DFT results

At the r²SCAN level, Co3InC in Pm-3m shows a calculated band gap of 0.00 eV.
According to PBEsol+DMFT at 600 K, paramagnetic, LiMnVO4 in Cmcm has a largest instantaneous local moment along one axis by DMFT of 4.82 μB, a paramagnet's largest lasting local moment along one axis by DMFT of 4.8 μB and a gap of the paramagnet by DMFT of 2.5 eV.
At the r²SCAN+U level, HeNiF3 in Fm-3m, no. 225 shows a volume of 10.5 Å³/atom.
According to r²SCAN+rVV10, M'-gadolinium tantalate has a shear modulus of 77 GPa and a Young's modulus of 199 GPa.
At the r²SCAN+rVV10 level, vanadium(III) oxyfluoride (VOF) in P41212, no. 92 shows a calculated least direct gap of 0.51 eV.
At the GGA-PBEsol level, Zn2P2S6 in C2/m shows a calculated band gap of 1.98 eV. Experiment gives it a band gap of 3.3 eV (optical absorption).
According to r²SCAN, ScFeC2 in P4/nmm, no. 129 has a magnetic moment of 0.00 μB/atom.
According to HSE, KNiTe in P4/nmm, no. 129 has a calculated least direct gap of 0.91 eV.
According to r²SCAN+rVV10, NiTcCl6 in Fm-3m, no. 225 has a largest atomic moment of 2.08 μB, a magnetisation of 0.27 T and a lead of parallel spins over the best other order of 18 meV per magnetic atom.
At the r²SCAN+U level, Li3FeF6 in R-3 shows a formation energy of -2.96 eV/atom.
At the HSE level, Na2Cu8Se5 in I4/mmm, no. 139 shows a calculated band gap of 0.34 eV.
At the GGA-PBE level, Co2Al2Si in P-4c2 shows a formation energy of -0.41 eV/atom.
At the HSEsol level, KCuThS3 in Cmcm, no. 63 shows a volume of 24.4 Å³/atom.
According to r²SCAN, Sr3Al2Sn2 in Immm, no. 71 has a magnetic moment of 0.00 μB/atom.
At the HSE level, 2H-BaCoO3 in P63/mmc shows a band gap by HSE06 of 2.70 eV.
According to r²SCAN, CsCl-type LaCd in Pm-3m, no. 221 has a magnetic moment of 0.23 μB/atom.